DFT results

Crystal; Space group; Case; Theory; Remark; Result; experiment
LiPtAs; F-43m; -; r2SCAN; -; atomic volume 16.6 Å³ per atom; -
NaCaSb; Pnma; -; a calculation of effective masses (r2SCAN on HSE06+D3's structure, without spin-orbit coupling); -; "effective hole mass mh* along the direction of smallest mass 0.27 m_e; hole effective mass in the heaviest direction 1.16 m_e; separation ΔE between the top valence band and the next lower band at the hole band edge 0.08 eV; minimum energy separation to the next conduction band for states near the CBM 0.00 eV; minimum splitting between the top two valence bands near the VBM 0.02 eV; r2SCAN mean effective mass m* of the heavier carrier type 0.68 m_e"; -
In4Sn; R3m; -; r2SCAN; -; "D_calc 7.19 g/cc; ΔE vs. competing phases 31 meV per atom; cohesive energy per atom 2.54 eV per atom; density of states at the Fermi level 0.44 per eV per atom"; -
NaLi2(NO3)3; C2/c; -; r2SCAN; -; E_form -1.01 eV per atom; -
silver selenite; P31m; -; r2SCAN+rVV10; -; average electron effective mass 0.65 m_e; -
NaF3; R-3m; -; r2SCAN; -; E_form -1.46 eV per atom; -
BaCu; P63/mmc; -; PBEsol; -; "phonon-limited resistivity along the most conductive direction at 300 K 23.62 micro-ohm cm; electrical resistivity anisotropy ratio (max/min) 1.34; Ziman resistivity ρe-ph at T = 77 K 5.56 micro-ohm cm; temperature coefficient of resistivity (TCR) due to electron-phonon scattering at 300 K 0.34 % per K; Drude transport lifetime τtr at T = 300 K 22.4 fs; unscreened plasma energy ħω_p calculated with the PBEsol functional 2.91 eV"; -
Y4C2I5; C2/m; -; r2SCAN+rVV10, from the Fermi surface; -; mean intraband plasma frequency 1.67 eV; -
In2HfCl6; Fm-3m; temperature: 600, doping: 21; a relaxation time of 10 fs in r2SCAN; -; "peak thermoelectric power factor (PF) for electrons at 600 K with a constant relaxation time of 10 fs 45.4 μW/(cm K²); maximum p-type power factor at 600 K (τ = 10 fs) 29.7 μW/(cm K²)"; -
Li4Zn3Ge; P-4m2; -; r2SCAN; -; total magnetic moment per atom 0.00 μ_B/atom; -
SnB4O7; P21212; -; HSE06; -; calculated direct band gap 5.03 eV; -
MgPb2H; P4/nmm; -; PBEsol; -; room-temperature resistivity 27.8 micro-ohm cm; -
gamma′-gallium(II) selenide; R-3m; gap: HSE06, wavelength: 589, thickness: 500; r2SCAN with independent particles and HSE06's gap, at long wavelengths; -; "static refractive index in the independent-particle approximation 2.71; IPA birefringence Δn(0) in the static limit 0.031"; "GaSe (hexagonal, P-6m2): size of the birefringence 0.34 (approximate); GaSe (phase not stated): refractive index 3 (at 514 nm)"
K2Li2Be3F10; Fdd2; -; r2SCAN+rVV10; without LO-TO splitting; highest Γ-point phonon frequency 988 cm⁻¹; -
FeGeSe2; Pmn21; -; r2SCAN; -; "maximum atomic magnetic moment μ_max 3.12 Bohr magnetons; magnetisation μ0M 0.00 T; energy advantage of parallel spin alignment over the best alternative arrangement -300 meV per magnetic atom"; -
MgPdH; P213; -; r2SCAN, from the Fermi surface; -; mean intraband plasma frequency 2.81 eV; -
Rh3InPb2; P-6m2; wavelength: 633, thickness: 10; r2SCAN+rVV10; -; "C* 8; total solar absorptance of a smooth, flat surface 40 %; visible light transmittance of a film 10 nm thick 23 %; width of the photon-energy range with indefinite permittivity 0.42 eV; polarization-dependent reflectance difference (633 nm) 11 points"; -
Ba3Pt2Bi2I; P63/mmc; -; r2SCAN+rVV10; -; plasma frequency anisotropy ωp,mid/ωp,min 10.2; -
Zr4P3Te2; P-3m1; -; r2SCAN+rVV10; -; "signed spin polarisation of the current (majority +, minority −) 0.0 %; rms group velocity of electrons at the Fermi energy 5.09 10⁵ m/s; lowest plasma frequency ωp along any direction 1.39 eV; resistivity–mean free path product 21.8 10⁻¹⁶ Ω m²; ρ0λ along the optimal transport axis 15.6 10⁻¹⁶ Ω m²; ρ × λ (worst-case axis) 109.1 10⁻¹⁶ Ω m²"; -
SrPbS2; R-3m; -; r2SCAN+rVV10; -; calculated direct band gap 2.12 eV; -
CsPaF6; R-3; -; r2SCAN; -; E_form -3.87 eV per atom; -
K3VO4; I-42m; -; r2SCAN+rVV10; -; E_form -2.34 eV per atom; -
Na2TaNbS4; Pmma; -; r2SCAN; -; "D_calc 5.23 g/cc; ΔE vs. competing phases -2 meV per atom; cohesive energy per atom 4.95 eV per atom"; -
Cs2NiSb2; Cmcm; -; r2SCAN; -; optical dielectric constant calculated with r2SCAN 8.71; -
SnGeSe2; Pmc21; -; DD-r2SCANH with spin-orbit coupling; -; calculated band gap Eg 1.15 eV; -
BaPbTi2O6; Amm2; -; r2SCAN; -; atomic volume 13.0 Å³ per atom; -
Rh2AgSn; Fm-3m; -; r2SCAN; -; "D_calc 11.32 g/cc; ΔE vs. competing phases 28 meV per atom; cohesive energy per atom 4.51 eV per atom; density of states at the Fermi level 0.40 per eV per atom"; -
SrBeH4; I41/amd; -; r2SCAN+rVV10; -; "D_calc 2.66 g/cc; ΔE vs. competing phases 55 meV per atom; cohesive energy per atom 3.01 eV per atom"; -
LiLu2Pd3; P4/mmm; wavelength: 633, thickness: 10; PBEsol, from the optical spectrum; -; Drude plasma energy ħω_p 5.09 eV; -
Ag3BiO3; I41; -; r2SCAN; -; atomic volume 16.0 Å³ per atom; volume 15.83 Å³/atom (diffraction)
KGeF3; R3m; -; r2SCAN+rVV10; -; E_form -2.57 eV per atom; -
Ba4SbTe2F7; R3m; -; HSE06+D3; -; calculated band gap Eg 0.96 eV; -